VCr₂SiC₄ [P3m1, no. 156]
functional: PBEsol
minimum optical phonon frequency ω_min at the Γ point (imaginary modes negative): 115.3 1/cm

In5NP2As2 [R3m], -2.4% biaxial strain in the (0001) plane, other dimensions held
functional: r²SCAN
remark: without LO-TO splitting
highest-frequency Γ mode without LO–TO splitting: 524 1/cm

HfCrAg [P4/nmm, no. 129]
functional: WC
computed energy gap: 0.00 eV

CoZnSb [F4̄3m, no. 216]
functional: HISS
mean atomic volume: 16.2 A^3/atom

hcp ruthenium metal, +2% uniaxial strain along [1-100]
functional: r²SCAN
remark: doubtful: the k-mesh, or the interpolation on it, may be too coarse
minimum optical phonon frequency ω_min at the Γ point (imaginary modes negative): 193.2 1/cm

Bi₃SbSi₂O₁₀ [P1, no. 1]
functional: r²SCAN
effective mass of electrons: 0.49 m₀

NiAs-type niobium monosulfide [P6₃/mmc, no. 194]
functional: r²SCAN
mean atomic volume: 15.6 A^3/atom
experimental value: volume = 15.42 Å³/atom (diffraction)

Sc₃S₂ [R3̄m, no. 166]
functional: HSE06
computed energy gap: 0.00 eV

Pb₅SnS₅Se [P3m1, no. 156], +3.6% biaxial strain in the (0001) plane
functional: r²SCAN
out-of-plane strain normal to (0001): -3.794 %

rock-salt chromium mononitride
functional: LDA
net magnetization: 0.63 μB/atom

D022 TaPd₃ [I4/mmm, no. 139]
functional: PET-MAD-S 1.6 (machine-learned potential)
mean atomic volume: 15.2 A^3/atom
experimental value: volume = 15.01 Å³/atom (diffraction)

ZrSiO₄ (zirconium orthosilicate) [I4₁/amd, no. 141], +2% biaxial strain in the (110) plane, other dimensions held
functional: mBJ
computed lowest direct bandgap: 5.512 eV

TiMoPd [P4/nmm], on the lattice of VMoPd
functional: PBEsol
remark: without LO-TO splitting
highest-frequency Γ mode without LO–TO splitting: 305 1/cm

CaMgZnAl [F4̄3m, no. 216], at 4.5 GPa
functional: LDA
minimum optical phonon frequency ω_min at the Γ point (imaginary modes negative): 134.1 1/cm

beta-strontium cyanamide [R3̄m, no. 166]
functional: PBEsol
G_VRH: 14.98 GPa
E_Hill: 41.61 GPa
C11: 86.04 GPa
C12: 36.27 GPa
C13: 48.87 GPa

Na2ZnSiS2Se2 [Fmm2], -1.2% biaxial strain in the (010) plane
functional: SCAN0
computed lowest direct bandgap: 3.459 eV